Computed values

CaFeScO4 (P21/m) | r²SCAN+U | largest atom-resolved magnetic moment 4.00 μ_B | magnetization 0.00 T | min(E_non-FM) − EFM -52 meV per magnetic atom
BaCuAs2O7 (P21/c) | r²SCAN+U | largest atom-resolved magnetic moment 0.73 μ_B | magnetization 0.00 T | min(E_non-FM) − EFM -2 meV per magnetic atom
trigonal Co2MoTe6 (#162) | r2SCAN | largest atom-resolved magnetic moment 0.73 μ_B | magnetization 0.00 T | abs((N_↑ − N_↓)/(N_↑ + N_↓)) at EF 80 %
cubic Rb2RuAs2 (#227) | r2SCAN | largest atom-resolved magnetic moment 0.59 μ_B | magnetization 0.13 T | abs((N_↑ − N_↓)/(N_↑ + N_↓)) at EF 25 % | min(E_non-FM) − EFM 38.8 meV per magnetic atom
cubic MgCoMo4O8 (#216) | r²SCAN+U | largest atom-resolved magnetic moment 2.51 μ_B | magnetization 0.00 T | min(E_non-FM) − EFM -195 meV per magnetic atom
rhombohedral MgVO2 (#166) | r²SCAN+U | largest atom-resolved magnetic moment 2.18 μ_B | magnetization 0.00 T | min(E_non-FM) − EFM -257.1 meV per magnetic atom
Sc2FeCu (Fm-3m) | r2SCAN | largest atom-resolved magnetic moment 1.72 μ_B | magnetization 0.00 T | abs((N_↑ − N_↓)/(N_↑ + N_↓)) at EF 0.00 % | min(E_non-FM) − EFM -36 meV per magnetic atom
TaFeRuIn (F-43m) | r2SCAN | largest atom-resolved magnetic moment 2.35 μ_B | magnetization 0.00 T | abs((N_↑ − N_↓)/(N_↑ + N_↓)) at EF 0.00 % | min(E_non-FM) − EFM -51 meV per magnetic atom
Sr2CdIrO6 (P21/c) | r2SCAN | largest atom-resolved magnetic moment 1.17 μ_B | magnetization 0.00 T | min(E_non-FM) − EFM -17 meV per magnetic atom
tetragonal PrCr2Si2C (#123) | r2SCAN (remark: 4f moments left out) | largest atom-resolved magnetic moment 1.51 μ_B | magnetization 0.00 T | abs((N_↑ − N_↓)/(N_↑ + N_↓)) at EF 0.00 % | min(E_non-FM) − EFM -13 meV per magnetic atom
NiV2N3 (P63/mcm) | r2SCAN | largest atom-resolved magnetic moment 1.37 μ_B | magnetization 0.00 T | abs((N_↑ − N_↓)/(N_↑ + N_↓)) at EF 0.00 % | min(E_non-FM) − EFM -19 meV per magnetic atom
chalcocyanite (CuSO4) | r²SCAN+U | largest atom-resolved magnetic moment 0.76 μ_B | magnetization 0.00 T | min(E_non-FM) − EFM -10 meV per magnetic atom [experiment: ordered moment 0.83 μB (for Cu, 4.2 K)]
monoclinic TiNb3Te3I5 (#8) | r²SCAN+rVV10 | largest atom-resolved magnetic moment 1.06 μ_B | magnetization 0.00 T | min(E_non-FM) − EFM -31 meV per magnetic atom
tetragonal KZrBi (#129) | r2SCAN (remark: the magnetic order is undecided) | largest atom-resolved magnetic moment 0.89 μ_B | magnetization 0.00 T | abs((N_↑ − N_↓)/(N_↑ + N_↓)) at EF 0.00 % | min(E_non-FM) − EFM -2 meV per magnetic atom
orthorhombic NiPtO2 (#53) | r²SCAN+U | largest atom-resolved magnetic moment 1.61 μ_B | magnetization 0.00 T | min(E_non-FM) − EFM -41 meV per magnetic atom
orthorhombic CuMgVO4(OH) (#19) | r2SCAN | largest atom-resolved magnetic moment 0.67 μ_B | magnetization 0.00 T | min(E_non-FM) − EFM -1 meV per magnetic atom
rhombohedral Ni4MnO5 (#166) | r²SCAN+U | largest atom-resolved magnetic moment 4.18 μ_B | magnetization 0.00 T | min(E_non-FM) − EFM -104.7 meV per magnetic atom
rhombohedral NiMn2F6 (#146) | r²SCAN+U | largest atom-resolved magnetic moment 4.25 μ_B | magnetization 0.19 T
trigonal Ni15Ge2O19 (#162) | r²SCAN+U (remark: the magnetic order is undecided) | largest atom-resolved magnetic moment 1.67 μ_B | magnetization 0.18 T | min(E_non-FM) − EFM -87 meV per magnetic atom
tetragonal NaMnAs (#129) | r2SCAN | largest atom-resolved magnetic moment 3.96 μ_B | magnetization 0.00 T | min(E_non-FM) − EFM -461 meV per magnetic atom [experiment: ordered moment 4.01 μB (for Mn, at 14 K, by neutron diffraction)]
FePt2SbO8 (Immm) | r²SCAN+U | largest atom-resolved magnetic moment 3.98 μ_B | magnetization 0.00 T | min(E_non-FM) − EFM -21 meV per magnetic atom
hexagonal TiCoSi (#189) | r²SCAN+rVV10 | largest atom-resolved magnetic moment 0.89 μ_B | magnetization 0.00 T | abs((N_↑ − N_↓)/(N_↑ + N_↓)) at EF 0.00 % | min(E_non-FM) − EFM -27.8 meV per magnetic atom
triclinic CuNi6O12 (#2) | r2SCAN | largest atom-resolved magnetic moment 0.74 μ_B | magnetization 0.00 T
hexagonal MgNbN2 (#194) | r2SCAN | largest atom-resolved magnetic moment 0.30 μ_B | magnetization 0.00 T | abs((N_↑ − N_↓)/(N_↑ + N_↓)) at EF 0.00 % | min(E_non-FM) − EFM -4.7 meV per magnetic atom